First-principles data

| Formula | Space group | System | experiment | Theory | Remark | V/N [Å³/atom] |
|---|---|---|---|---|---|---|
| HfSiC2 | No. 186 | pressure: 6 GPa | - | PET-OMAD-S (machine-learned potential) | - | 12.6 |
| Al3As2Sb | No. 156 | uniaxial strain ε = -1.5% along [0001] | - | r2SCAN+D3(BJ) | - | 24.5 |
| platinum cobalt iridium silicide Pt2CoIrSi4 | No. 6 | - | - | GGA-PBE | - | 14.2 |
| ordered SrHf0.5Ti0.5O3 | No. 25 | - | - | SevenNet-l3i5 (machine-learned potential) | - | 13.4 |
| 2H-CuScO2 | P63/mmc | - | volume = 12.78 Å³/atom (11 K, diffraction) | MACE-MPA-0 (machine-learned potential) | - | 13.1 |
| simple cubic Bi | Pm-3m | - | Bi (R-3m): volume = 35.38 Å³/atom (diffraction) | PET-MAD-S 1.6 (machine-learned potential) | - | 34.5 |
| hafnium tungsten oxide HfWO5 | No. 31 | -1% (100) biaxial strain | - | MACE-MPA-0 (machine-learned potential) | - | 14.5 |
| Ba3TiO5 | I4/mcm | at 8 GPa | - | rigid-ion Morse (force field) | - | 16.2 |
| Ba2OsCdC6 | Fm-3m | - | - | MACE-MPA-0 (machine-learned potential) | - | 16.8 |
| NaNCO | No. 160 | uniaxial strain ε = +1.6% along [0001] | unstrained NaNCO (R3m): volume = 13.93 Å³/atom (diffraction) | DFT-LDA | - | 12.9 |
| ZrMoNi11 | Imm2 | - | - | GGA-PBE | - | 12.0 |
| vanadium tin sulfide VSnS4 | No. 65 | pressure: 3 GPa | - | GGA-PBEsol | - | 19.5 |
| InGa2As3 | I-4m2 | +2.4% biaxial strain in the (001) plane | - | PET-OMAD-S (machine-learned potential) | - | 25.0 |
| ordered Zr0.5Hf0.5N | No. 123 | - | - | GGA-PBE | - | 11.9 |
| Li3Ga | Fm-3m | +1% uniaxial strain along [111] | - | GGA-PBE | - | 16.4 |
| barium bismuth niobium oxide Ba2BiNbO6 | No. 123 | - | - | PET-OMat-S (machine-learned potential) | - | 16.4 |
| TaNb3N4 | Pmm2 | - | - | WC | - | 10.8 |
| HfAu2 intermetallic | No. 139 | pressure: 8 GPa | - | GGA-PBE | - | 17.9 |
| Li2SrGeS4 | I-42m | -0.8% biaxial strain in the (001) plane | unstrained Li2SrGeS4 (I-42m): volume = 20.73 Å³/atom (293 K, diffraction) | PET-MAD-S 1.6 (machine-learned potential) | - | 20.9 |
| TiCu | P-6m2 | - | TiCu (P4/mmm): volume = 14.08 Å³/atom (diffraction) | SevenNet-l3i5 (machine-learned potential) | - | 14.9 |
| hafnium zirconium oxide HfZr2O6 | No. 164 | - | - | GGA-PBEsol | - | 10.7 |
| SrBaTi2O6 | P4/mmm | +1% biaxial strain in the (001) plane | - | r2SCAN+D3(BJ) | - | 12.4 |
| CuAgIn5Sn | P4mm | at 0.5 GPa | - | SevenNet-0 (machine-learned potential) | - | 23.4 |
| calcium titanium tantalum oxide Ca2TiTaO6 | No. 123 | - | - | GGA-PBEsol | - | 12.1 |
| zirconium vanadium fluoride ZrVF6 | No. 225 | - | volume = 16.74 Å³/atom (diffraction) | DFT-LDA | - | 15.8 |
| tantalum niobium carbide Ta6NbC7 | No. 166 | - | - | LAK | - | 11.4 |
| vanadium iron nitride VFe3N | No. 123 | -1.5% (110) biaxial strain | - | GGA-PBEsol | doubtful | 10.1 |
| orthorhombic lanthanum scandium oxide | - | - | volume = 13.31 Å³/atom (diffraction) | rev-vdW-DF2 | - | 13.3 |
| thallium chromium telluride TlCrTe2 | No. 123 | - | - | GGA-PBEsol | - | 25.6 |
| ZrTaC2 | P4/mmm | - | - | SevenNet-l3i5 (machine-learned potential) | - | 12.1 |
| ordered PtGe0.5Si0.5 | No. 31 | +1.5% (001) biaxial strain | - | PET-MAD-S 1.6 (machine-learned potential) | - | 16.0 |
| zirconium tantalum tungsten carbide ZrTa2W3C6 | No. 8 | uniaxial strain ε = +1.6% along [010] | - | PET-OMat-S (machine-learned potential) | - | 11.2 |